{"formula": "HgGeS", "sg": "P3m1", "case": "+2.4% biaxial strain in the (0001) plane, other dimensions held", "xc": "rVV10", "theoretical lowest direct bandgap [eV]": 1.158}
{"formula": "NiPtAg2O4", "sg": "P2/m", "case": "-1.5% uniaxial strain along [010]", "xc": "HSE06 hybrid DFT", "lattice parameter along the a axis [angstrom]": 6.176, "unit-cell parameter b [angstrom]": 2.887, "lattice constant c [angstrom]": 6.388, "calculated density [g/cc]": 8.697, "average nearest-neighbour interatomic distance [angstrom]": 1.989, "shortest Ni–X distance (X in the first shell) [angstrom]": 1.880}
{"formula": "ZnAl2SiO6", "sg": "R3", "xc": "DD-r2SCANH", "theoretical lowest direct bandgap [eV]": 8.613}
{"formula": "famatinite Cu3SbS4", "sg": "I-42m", "xc": "r2SCAN meta-GGA", "volume per atom [Å3/atom]": 19.4, "measured": "volume 19.49 Å³/atom (diffraction)"}
{"formula": "Ta2Co", "sg": "I4/mcm", "case": "+1% biaxial strain in the (110) plane", "xc": "r2SCAN meta-GGA", "remark": "without LO-TO splitting", "highest Γ-point phonon frequency [1/cm]": 316}
{"formula": "Zr4Fe2Ni2Bi3Sb", "sg": "C2", "xc": "DFT (PBEsol)", "theoretical E_gap [eV]": 0.56}
{"formula": "Cs5F4Br", "sg": "C2/m", "xc": "r2SCAN meta-GGA", "wavenumber of the lowest-lying optical phonon at the Brillouin zone centre (negative if imaginary) [1/cm]": 32.94}
{"formula": "GaAl5PAs5", "sg": "P3m1", "case": "+1.2% biaxial strain in the (0001) plane", "xc": "evGW0@r2SCAN", "theoretical E_gap [eV]": 2.25}
{"formula": "Hf3SnO8", "sg": "Immm", "xc": "HSE06 hybrid DFT", "theoretical E_gap [eV]": 4.44}
{"formula": "Zn2Cd2SeTe3", "sg": "Amm2", "xc": "WC", "remark": "doubtful: it includes the strain energy of another functional's geometry", "ΔE_f [eV atom⁻¹]": -0.41}
{"formula": "SrN3Br", "sg": "P21/m", "xc": "BEEF-vdW", "volume per atom [Å3/atom]": 19.5}
{"formula": "NiPd5Ag2", "sg": "P2/m", "xc": "r2SCAN meta-GGA", "remark": "without LO-TO splitting", "highest Γ-point phonon frequency [1/cm]": 230}
{"formula": "SrAgI2Br", "sg": "C2", "xc": "r2SCAN+D3(BJ)", "volume per atom [Å3/atom]": 35.6}
{"formula": "Ag2Au2SnPbO4", "sg": "C2", "case": "-0.5% biaxial strain in the (001) plane", "xc": "HSE06 hybrid DFT", "theoretical E_gap [eV]": 1.49}
{"formula": "KLi2F3", "sg": "Immm", "case": "+0.8% biaxial strain in the (010) plane", "xc": "PET-MAD-S 1.6 (machine-learned potential)", "wavenumber of the lowest-lying optical phonon at the Brillouin zone centre (negative if imaginary) [1/cm]": 129.8}
{"formula": "Ba2YTaO6", "sg": "C2/m", "xc": "SCAN", "remark": "doubtful: it includes the strain energy of another functional's geometry", "ΔE_f [eV atom⁻¹]": -3.54}
{"formula": "Cu3Ni3Sn2", "sg": "Fmmm", "case": "-1.5% biaxial strain in the (100) plane", "xc": "PET-OMat-S (machine-learned potential)", "remark": "without LO-TO splitting", "highest Γ-point phonon frequency [1/cm]": 244}
{"formula": "GaScN2", "sg": "C2/m", "xc": "SevenNet-0 (machine-learned potential)", "wavenumber of the lowest-lying optical phonon at the Brillouin zone centre (negative if imaginary) [1/cm]": 112.2}
{"formula": "Ca2Mg2Ag3AuZn2", "sg": "C2", "xc": "DFT (PBEsol)", "volume per atom [Å3/atom]": 20.7}
{"formula": "Sc2ZnAl", "sg": "P4/mmm", "case": "+1% biaxial strain in the (110) plane", "xc": "r2SCAN meta-GGA", "remark": "without LO-TO splitting", "highest Γ-point phonon frequency [1/cm]": 275}
{"formula": "Sc2RuCu2", "sg": "I4/mmm", "xc": "DFT (PBEsol)", "remark": "doubtful; without LO-TO splitting", "highest Γ-point phonon frequency [1/cm]": 301}
{"formula": "InLuZn", "sg": "P-62m", "xc": "DFT (PBEsol)", "remark": "doubtful", "electronic density of states near the Fermi level (within about 0.2 eV) [states/eV per atom]": 0.366}
{"formula": "Y3Ni2Au", "sg": "P4/mmm", "xc": "SCAN", "electronic density of states near the Fermi level (within about 0.2 eV) [states/eV per atom]": 0.696}
{"formula": "Cr3Co4Zn", "sg": "R-3m", "xc": "DFT (PBEsol)", "remark": "without LO-TO splitting", "highest Γ-point phonon frequency [1/cm]": 277}